Computed values

With SG4, we obtain for V_W (q = 0) (site 1 of 3) in TaNb₂W₃C₃ [P3m1, #156] (36-atom cell, from the pure elements) (remark: doubtful: it includes the strain energy of another functional's geometry) an E_f of 4.08 eV.

Calculations on the (11-20) surface of BaLaZn2Si2 [P-3m1] (4.2 Å film) with GGA-PBEsol yield a surface energy γ of 1.08 J m⁻².

Calculations on the (101̄1) facet of IrRh₂In₄ [R3̄m, #166] (7.7 Å film) with MACE-MPA-0 (machine-learned potential) yield a surface energy γ of 1.08 J m⁻².

Calculations on Lu₂SiGeO₇ [Cm, #8] with TPSS (remark: doubtful) yield a hole eff. mass (directional harmonic avg.) of 2.761 m_0.

Calculations on the (110) facet of ordered Si₀.₅Sn₀.₅ [Pnnm, #58] (9.8 Å film, hydrogen-capped) with GGA-PBEsol yield a theoretical energy band gap of 0.99 eV.

With RS-DDH, we obtain for a neutral Zr interstitial in Hf4ZrS2Se8 [P3m1] (45-atom cell) (remark: doubtful: the moment doesn't fit the electron count, so bands are partly filled on this k-mesh) a total magnetization of the cell of 1 μB and a highest spin magnetic moment among all atomic sites of 0.196 μB.

Calculations on Au_Pt (site 3 of 3) in NbV₄Pt₅ [P4/mmm, #123] (20% Au) with r2SCAN+SOC yield a DOS within ~0.4 eV of EF of 0.819 states/eV per atom.

Calculations on Cs₂AgAuF₆ [I4/mmm, #139] with GGA-PBEsol yield a polycrystalline shear modulus in the Voigt-Reuss-Hill approximation of 12.45 GPa, a VRH Young's modulus of 33.04 GPa, a C11 of 56.04 GPa, a C12 of 34.65 GPa, a C13 of 16.13 GPa and a C33 of 46.50 GPa.

Calculations on Ce4CuPt3In2 [Amm2] with r²SCAN yield a Ce₂Pt₂In–Ce₂Cu₂In mixing energy (P4/mbm endmembers as reference) of -13.04 meV atom⁻¹.

With PBEsol+DMFT, we obtain for orthorhombic CuGeO3 [Pmma] (remark: not the ground state) a theoretical energy band gap of 2.91 eV. Experimentally, CuGeO3 (Pmma) has an optical gap of 3.5 eV (roughly, at an unstated temperature, from the absorption edge).

Calculations on Re_Pd in Pd₃In [Pm3̄m, #221] (1 in 24) with SOGGA (remark: doubtful: it includes the strain energy of another functional's geometry) yield a substitutional energy of 2.06 eV.

With DFT-LDA, we obtain for 4Hc-TaSe₂ a DOS within ~0.4 eV of EF of 0.661 states/eV per atom.